Crystal & Symmetry & Case & Theory & Remark & Result & measured \\
\hline
BiRu2AsO6 & R3 & -0.5% biaxial strain in the (0001) plane & MACE-MPA-0 (machine-learned potential) & doubtful: it relaxed to a cell whose proportions differ from the given one's by over 8% & V/N 12.7 Å3/atom & - \\
CoPt2NiAl4 & Amm2 & +4.5% biaxial strain in the (001) plane & BLYP & - & N(E) within ~0.2 eV of EF 0.562 states/eV per atom & - \\
RuPdNiSi6 & P3m1 & - & PET-OMat-S (machine-learned potential) & - & stiffness matrix element C44 32.82 GPa & - \\
Al3B3N5P & P3m1 & - & rev-vdW-DF2 & doubtful: the cell's symmetry or starting geometry may have kept it from a lower structure & enthalpy of formation -0.43 eV/atom & - \\
CaCu5-type LaNi5 & P6/mmm & +1% biaxial strain in the (0001) plane & PBEsol & - & unit-cell edge length a 4.963 Å; unit-cell parameter c 3.889 Å; mass per unit volume 8.653 g/cm^3; mean distance to the closest neighbouring atom 2.490 Å; shortest La nearest-neighbour distance 2.866 Å; distance from La to its farthest first-shell neighbor 3.153 Å & unstrained LaNi5 (CaCu5 type, P6/mmm): a = 5.013, c = 3.976 Å; unstrained LaNi5 (P6/mmm): density = 8.3 g/cm³ (298 K, as-cast) \\
TaNbP2 & P-6 & - & PBE & doubtful: it includes the strain energy of another functional's geometry & enthalpy of formation -0.45 eV/atom & - \\
PdS & P63/mmc & - & PBEsol & - & N(E) within ~0.2 eV of EF 0.493 states/eV per atom; average electron speed at the Fermi level 3.797 10⁵ m/s & - \\
Sn3Ge2SiN8 & Pm & -1.5% uniaxial strain along [100] & HSE06@PBE & - & computed bandgap energy 2.01 eV & - \\
Zr3N2O3 & Cmc21 & -1.5% biaxial strain in the (001) plane & r²SCAN & - & distance from N to its farthest first-shell neighbor 2.228 Å; lattice strain perpendicular to the (001) planes 1.195 % & - \\
Ni6ZnO8 & P-1 & - & PBE+U & - & unit-cell edge length a 6.499 Å; lattice parameter b 6.505 Å; unit-cell parameter c 6.512 Å & - \\
In5GaSb6 & Cm & - & PBE+D3 & doubtful: it includes the strain energy of another functional's geometry & enthalpy of formation -0.12 eV/atom & - \\
TaP & P-6m2 & at 2.5 GPa & LAK & - & computed bandgap energy 0.00 eV & TaP (I41md) at ambient pressure: band gap = 0 eV (metallic, no gap) \\